Calculated properties

Compound	Space group	System	measured	Functional	Remark	Result
MoWS$_{4}$	P$\bar{6}$m2	-	-	LDA	-	E$_{f}$ -1.23 eV per atom
HfGe$_{2}$Si$_{3}$N$_{8}$	Cm	-	-	PBEsol	doubtful	hole eff. mass (directional harmonic avg.) 0.670 m0
PdFe	P$\bar{6}$m2	-	-	revPBE	doubtful: it includes the strain energy of another functional's geometry	E$_{f}$ 0.02 eV per atom
GeBi$_{2}$STe$_{3}$	-	nanosheet	-	LDA	-	E$_{f}$ -0.19 eV per atom
TaNbSb$_{2}$	Imm2	-	-	LDA	-	bulk modulus B$_{0}$ 150 GPa
Li$_{4}$Au$_{3}$Cu$_{3}$Ge$_{2}$	Cm	-	-	PET-MAD-S 1.6 (machine-learned potential)	-	volume 16.1 A^3/atom
Rb$_{2}$Hf$_{2}$O$_{5}$	P4/mmm	-	-	optB88-vdW	-	E$_{f}$ -3.10 eV per atom
Eu$_{3}$Co$_{6}$Al$_{2}$	Im$\bar{3}$m	-	-	PBE+U	-	magnetization M 1.40 Bohr magnetons per atom
Si$_{4}$SSe$_{7}$	C2	-	-	SevenNet-l3i5 (machine-learned potential)	-	volume 27.0 A^3/atom
Ti$_{2}$NBr	P$\bar{6}$m2	(0001) biaxial strain, ε$_{∥}$ = +2%, ε$_{⊥}$ = 0	-	PET-OMat-S (machine-learned potential)	without LO-TO splitting	highest Γ-point phonon frequency 403 cm-1
OI-HfO$_{2}$	-	(100) plane strained biaxially by +1.6%	-	PBEsol	-	maximum first-shell bond length around oxygen 2.220 Å; ε$_{⊥}$ (normal to the (100) plane) -1.417 %
InBN$_{2}$	R3m	-	-	PET-OMAD-S (machine-learned potential)	-	volume 10.5 A^3/atom
GeSi$_{5}$N$_{8}$	I$\bar{4}$	(001) plane strained biaxially by -0.8%	-	PBEsol	-	volume 9.8 A^3/atom
NiAg	R$\bar{3}$m	-	-	SevenNet-l3i5 (machine-learned potential)	-	Hill-averaged shear modulus G$_{H}$ 43.79 GPa; polycrystalline Young's modulus (Hill) 118.3 GPa; Poisson's ratio (Voigt–Reuss–Hill average) 0.351; v$_{L}$ (polycrystal) 4.505 km s⁻¹; polycrystalline shear wave velocity 2.156 km s⁻¹; Debye temperature from elastic constants 294.8 K
YInN$_{2}$	I4$_{1}$/amd	-	-	MS2	-	calculated E$_{g}$^dir 1.642 eV
stannite-type Cu$_{2}$FeGeS$_{4}$	-	+1.6% [001] uniaxial strain	-	SevenNet-0 (machine-learned potential)	not the ground state	E(ε) − E(0) 0.586 meV/atom; stress along the uniaxial loading direction (positive for tension) 0.648 GPa
La$_{2}$YLuO$_{6}$	P3m1	+1% strain along [0001], no Poisson relaxation	-	MACE-MPA-0 (machine-learned potential)	-	E(ε) − E(0) 0.662 meV/atom; stress along the uniaxial loading direction (positive for tension) 1.409 GPa
Ta$_{2}$Nb$_{2}$AsBi$_{3}$	C2	-	-	r2SCAN	-	mean density of states in a window of roughly ±0.2 eV centred on E$_{F}$ 0.257 states/eV per atom
La$_{2}$S$_{2}$Te	P$\bar{3}$m1	-	-	r2SCAN	-	lowest q = 0 optical phonon frequency ν$_{opt}$ (minus sign if imaginary) 76.92 cm-1
TiPtSiGe	Pmc2$_{1}$	(001) plane strained biaxially by +3%	-	r2SCAN	-	volume 16.5 A^3/atom
Pd$_{3}$NiSi$_{8}$	Pmmm	constrained to the Co$_{3}$NiSi$_{8}$ lattice	-	PBEsol	-	calculated energy band gap 0.00 eV
HfPtSi	Pnma	-	volume 15.91 Å³/atom (diffraction)	PET-OMAD-S (machine-learned potential)	-	volume 15.8 A^3/atom
Na3LiZn2S4	Imm2	-	-	MACE-MPA-0 (machine-learned potential)	-	volume 21.1 A^3/atom
Ge3Si3N8	R3	-	-	PBEsol	-	average electron effective mass 0.36 m0
Sc$_{2}$Cd$_{3}$SnO$_{8}$	Cm	-	-	LDA	-	E$_{f}$ -2.30 eV per atom
BaFeO$_{3}$	P6$_{3}$/mmc	+2.25% shear deformation between [1$\bar{1}$00] and [11$\bar{2}$0]	unstrained BaFeO3 (cubic perovskite, Pm-3m): saturation moment per atom 0.7 μB (powder, in a saturating field, magnetisation)	PBEsol	-	magnetization M 0.40 Bohr magnetons per atom
antimonselite (Sb$_{2}$Se$_{3}$)	-	(100) plane strained biaxially by -0.75%	unstrained Sb2Se3 (orthorhombic, Pnma): smallest direct gap 1.17 eV (298 K)	HSE06@PBE	-	calculated E$_{g}$^dir 1.364 eV
CrSi$_{2}$	P6$_{4}$22	-	volume 12.02 Å³/atom (diffraction)	r2SCAN	-	volume 11.6 A^3/atom
Zn2SeTe	P-4m2	+1% uniaxial strain along [110]	-	PET-MAD-S 1.6+D3(BJ) (machine-learned potential)	-	E(ε) − E(0) 0.319 meV/atom; stress along the uniaxial loading direction (positive for tension) 0.445 GPa
B2 YIr	Pm-3m	-	-	SevenNet-0 (machine-learned potential)	-	Hill-averaged shear modulus G$_{H}$ 29.98 GPa; polycrystalline Young's modulus (Hill) 83.27 GPa; stiffness matrix element C11 154.8 GPa; stiffness matrix element C12 110.0 GPa; stiffness matrix element C44 36.42 GPa; Poisson's ratio (Voigt–Reuss–Hill average) 0.389
Ga3V3N8	P-6	-	-	r2SCAN+rVV10	-	volume 12.8 A^3/atom
Ga$_{7}$AlP$_{3}$As$_{5}$	Cm	(001) plane strained biaxially by +0.8%	-	PET-OMAD-S+D3(BJ) (machine-learned potential)	-	volume 21.3 A^3/atom